BaMg2Sb2 (P-3m1): theory against experiment

Volume
- calculated, PET-MAD-S 1.6 (machine-learned potential): 32.5 Å³/atom
- calculated, DFT (r2SCAN): 32.57 Å³/atom
- calculated, DFT (PBE): 32.97 Å³/atom
- calculated, DFT-LDA: 30.63 Å³/atom
- calculated, AFQMC on the volume (with the RPA's size correction): 31.78 Å³/atom
- calculated, PET-OMAD-S+D3(BJ) (machine-learned potential): 30.12 Å³/atom
- calculated, hybrid DFT (HSE06): 32.4 Å³/atom
- calculated, AM05: 31.9 Å³/atom
- calculated, r²SCAN+rVV10: 32.14 Å³/atom
- calculated, rev-vdW-DF2: 33.27 Å³/atom
- calculated, MACE-MPA-0 (machine-learned potential): 32.69 Å³/atom
- calculated, PBE+D3(BJ): 31.4 Å³/atom
- calculated, r²SCAN+U: 32.57 Å³/atom
- calculated, DFT (PBEsol): 31.64 Å³/atom
- lab: 31.92 Å³/atom (diffraction)